Experiment gives CuSO4 (Pnma) an ordered moment of 0.83 μB (for Cu, 4.2 K).
Q: What does GGA-PBEsol give for orthorhombic CuSO$_4$ in No. 31?
A: The density of states within about 0.4 eV of the Fermi energy is 0.365 states/eV per atom, the DOS spin polarization near E$_F$ is -29.56 % and the maximum site-projected spin moment is 0.370 μ_B.

Task: estimate the PBE+D3(BJ) result for monoclinic InGe$_2$TaTe$_8$ in No. 8 (+1.5% axial strain in the [010] direction).
Answer: unit cell dimension a 15.21 Å, b-axis lattice constant 3.977 Å, lattice parameter c 11.28 Å, crystallographic density D$_x$ 7.134 g/cm³, mean nearest-neighbour distance 2.757 Å and minimum first-shell distance around In 2.830 Å

Task: estimate the MACE-MPA-0 (machine-learned potential) result for monoclinic CoAuNi$_2$Ge$_4$ in No. 6.
Answer: bulk modulus K 112 GPa

Task: estimate the SevenNet-l3i5 (machine-learned potential) result for rhombohedral FeCoC$_2$O$_6$ in No. 148 ((0001) in-plane biaxial strain of -2.4%).
Answer: volume per atom 9.7 Å³ per atom

Task: estimate the AM05 result for TaNb3AsP3 in Pmm2 (remark: doubtful: it includes the strain energy of another functional's geometry).
Answer: ΔH$_f$ -0.99 eV/atom

Task: estimate the GGA-PBEsol result for cubic LiAlMn$_4$Se$_8$ in No. 216 (remark: not the ground state).
Answer: crystallographic density D$_x$ 5.205 g/cm³, mean nearest-neighbour distance 2.429 Å, unit cell dimension a 10.41 Å and ⟨d$_{NN}$⟩ (Mn site, 6-fold coordination) 2.517 Å

Q: What does PBEsol+U give for Mg2ZrSiO6 in R3 (remark: doubtful)?
A: The harmonic average of the effective mass of holes over crystal directions is 2.507 mₑ.

Q: What does GGA-PBE give for cubic Hf$_3$ZrN$_4$ in No. 221?
A: The volume per atom is 11.8 Å³ per atom.

Q: What does PET-OMat-S (machine-learned potential) give for rhombohedral Ti$_2$Ru$_4$PtAl$_3$ in No. 160?
A: The volume per atom is 14.1 Å³ per atom.

Task: estimate the SevenNet-0 (machine-learned potential) result for trigonal InGaSb$_2$ in No. 156 ((0001) in-plane biaxial strain of +2%) (remark: without LO-TO splitting).
Answer: highest phonon wavenumber at q = 0 (without LO–TO splitting) 164 cm^-1

Task: estimate the GGA-PBE result for rhombohedral YAlO$_3$ in No. 155 (remark: doubtful).
Answer: harmonic average of the effective mass of holes over crystal directions 1.733 mₑ

Task: estimate the GGA-PBEsol result for trigonal InGa$_4$AlAs$_6$ in No. 156 (-1.5% strain along the [0001] axis, no transverse cell relaxation).
Answer: strain energy 2.556 meV per atom and σ$_{uniaxial}$ (tensile > 0) -2.259 GPa

Measurements on NiSi2 (Fm-3m) find a formation enthalpy of -94.5 kJ/mol (298 K).
Q: What does PET-OMat-S (machine-learned potential) give for tetragonal NiSi$_2$ in No. 139?
A: The ΔH$_f$ is 0.01 eV/atom.

Task: estimate the GGA-PBEsol result for monoclinic B$_2$NP in No. 8 ((001) in-plane biaxial strain of -0.75%).
Answer: electron effective mass 0.46 mₑ

Q: What does GGA-PBE give for orthorhombic Mn$_2$PAs in No. 26 ((001) in-plane biaxial strain of +1.5%)?
A: The magnetic moment is 0.79 μ_B/atom.

Q: What does LDA give for MgCdF4 in Cmmm (+3% biaxial strain in the (010) plane, other dimensions held)?
A: The strain energy is 18.69 meV per atom and the direction-averaged in-plane stress σ$_{ip}$ (positive for tension) is 7.255 GPa.

Task: estimate the PET-OMAD-S (machine-learned potential) result for orthorhombic AgInSeTe in No. 24 ((001) in-plane biaxial strain of -2.4%).
Answer: volume per atom 29.7 Å³ per atom

In the lab, PbTe (Fm-3m) shows a shear modulus of 23.1 GPa, a Young's modulus of 56.9 GPa, a C11 of 105.3 GPa (altaite, 298 K), a C12 of 7 GPa (single crystal, 300 K) and a C44 of 14.04 GPa (single crystal, 200 K).
Q: What does GGA-PBE give for B1 PbTe?
A: The G$_H$ is 24.41 GPa, the E$_{VRH}$ is 60.75 GPa, the elastic constant C$_{11}$ is 106.9 GPa, the elastic constant C$_{12}$ is 6.04 GPa and the elastic constant C$_{44}$ is 14.31 GPa.

As measured, Li3Sb (Fm-3m) has a band gap of 1.25 eV (β).
Q: What does B3LYP give for cubic Li$_3$Sb in No. 225?
A: The theoretical energy gap is 1.69 eV.

Task: estimate the TPSS result for SnW3O8 in R-3 (on the lattice of Zr3SnO8).
Answer: theoretical energy gap 0.00 eV

Q: What does LDA give for rhombohedral Ge$_2$Ga$_2$Te$_5$ in No. 160 ((0001) in-plane biaxial strain of -0.75%)?
A: The volume per atom is 25.6 Å³ per atom.

Q: What does GGA-PBE give for trigonal Mg$_2$CdZnO$_4$ in No. 156 ((11$\bar{2}$0) plane strained biaxially by +3.6%, remaining dimensions unchanged)?
A: The mean nearest-neighbour distance is 2.063 Å, the minimum first-shell distance around Cd is 2.210 Å and the maximum distance from Cd to its first-shell neighbors is 2.322 Å.

Experimentally, unstrained AlN (wurtzite, P63mc) has a band gap of 6.28 eV (300 K).
Q: What does HSE06@PBE give for wurtzite AlN in P63mc (-0.75% uniaxial strain along [11-20])?
A: The theoretical energy gap is 5.60 eV.

Q: What does GGA-PBEsol give for tetragonal TiVZn$_6$ in No. 123 (+1.5% axial strain in the [110] direction)?
A: The density of states within about 0.2 eV of the Fermi energy is 0.660 states/eV per atom.

Experiment gives ZnSe (F-43m) a volume of 22.76 Å³/atom (diffraction).
Task: estimate the LDA result for hexagonal ZnSe in No. 194.
Answer: volume per atom 17.8 Å³ per atom

Task: estimate the GGA-PBEsol result for orthorhombic GaAlP$_2$ in No. 26.
Answer: minimum optical phonon frequency ω$_{min}$ at the Γ point (imaginary modes negative) 73.61 cm^-1, orientationally averaged electronic relative permittivity ε$_r$,∞ 9.412 and directionally averaged long-wavelength refractive index 3.068

Task: estimate the GGA-PBEsol result for rhombohedral InAlS$_3$ in No. 148.
Answer: harmonic average of the effective mass of holes over crystal directions 0.688 mₑ

Experiment gives unstrained K3NaCr2O8 (hexagonal, P-3m1) a refractive index of 1.7361 (at 589 nm, along c).
Task: estimate the GGA-PBE result for glaserite-type K$_3$NaCr$_2$O$_8$ (-2% axial strain in the [0001] direction).
Answer: minimum optical phonon frequency ω$_{min}$ at the Γ point (imaginary modes negative) 29.37 cm^-1, orientationally averaged electronic relative permittivity ε$_r$,∞ 2.741, directionally averaged long-wavelength refractive index 1.656 and birefringence (n$_e$ − n$_o$) 0.016

Q: What does MACE-MPA-0 (machine-learned potential) give for tetragonal PbGeO$_4$ in No. 109?
A: The elastic constant C$_{11}$ is 261.9 GPa, the elastic constant C$_{12}$ is -4.08 GPa, the elastic constant C$_{13}$ is 117.4 GPa, the elastic constant C$_{33}$ is 372.0 GPa and the elastic constant C$_{44}$ is -206.5 GPa.

Q: What does GGA-PBEsol give for rhombohedral Hg$_4$ZnSe$_5$ in No. 160 ((0001) in-plane biaxial strain of +1%)?
A: The strain energy is 1.384 meV per atom and the direction-averaged in-plane stress σ$_{ip}$ (positive for tension) is 0.837 GPa.

Q: What does HSE give for trigonal InGa$_2$As$_2$Bi in No. 156?
A: The theoretical energy gap is 0.00 eV.

Q: What does GGA-PBE give for orthorhombic NaScBi$_2$Sb$_2$ in No. 38?
A: The ΔH$_f$ is -0.31 eV/atom.